Task: estimate the DFT-r2SCAN result for trigonal AgOsTaO₆ [P312].
Answer: DOS within ~0.2 eV of E_F 0.243 states/eV per atom, spin polarisation near the Fermi level 99.82 % and maximum local spin moment 1.596 μ_B

Q: What does PET-OMat-S (machine-learned potential) give for orthorhombic AgRu₇ [Fmm2] (remark: without LO-TO splitting)?
A: The highest phonon wavenumber at q = 0 (without LO–TO splitting) is 255 cm-1.

Task: estimate the r2SCAN+D3(BJ) result for phenanthrene (C₁₄H₁₀) (at 4 GPa).
Answer: average volume per atom 8 A^3/atom
In the lab, C14H10 (P21) at ambient pressure shows a volume of 10.09 Å³/atom (diffraction).

Task: estimate the DFT (LDA) result for orthorhombic TaLu₂LaO₇ [Cmcm] (remark: doubtful).
Answer: m_e* 1.08 mₑ

Task: estimate the DFT-PBEsol result for orthorhombic RuRe₃ [Imm2] (-2.4% uniaxial strain along [001]).
Answer: calculated bandgap energy 0.0 eV

Q: What does Stillinger-Weber (force field) give for rhombohedral ZnHg₃Se₂Te₂ [R3m]?
A: The incompressibility is 48 GPa.

Q: What does HSE06@PBE give for rhombohedral LaBa₂SbO₆ [R3̄] (-1% biaxial strain in the (0001) plane)?
A: The calculated bandgap energy is 6.0 eV.

Task: estimate the DFT-PBEsol result for rhombohedral Tl₂Pt₃SeS [R3m].
Answer: DOS within ~0.2 eV of E_F 0.641 states/eV per atom, elastic constant C11 85.89 GPa, elastic constant C12 87.79 GPa, elastic constant C13 51.44 GPa, elastic constant C33 85.07 GPa and elastic constant C44 14.59 GPa

Task: estimate the BLYP result for tetragonal Ti₂LaBaO₆ [P4/mmm] (at 20 GPa).
Answer: calculated bandgap energy 0.0 eV

Task: estimate the DFT-HSE06 result for cubic In₄Co [Im3̄m].
Answer: calculated bandgap energy 0.0 eV

Task: estimate the DFT-r2SCAN result for Al2SiO5 [Pnnm].
Answer: optical absorption threshold at 10 per micron 7.804 eV, optical reflectance for 589 nm light 5.671 %, refractive index n (λ = 589 nm) 1.625, extinction coefficient at 589 nm 0.000, refractive index n (λ = 193 nm) 1.808 and extinction coefficient at 193 nm 0.036
Experiment gives it a refractive index of 1.64 (andalusite, at 589 nm).

Q: What does PBEsol0 give for monoclinic AlLuCl₆ [C2]?
A: The calculated E_g^dir is 6.901 eV.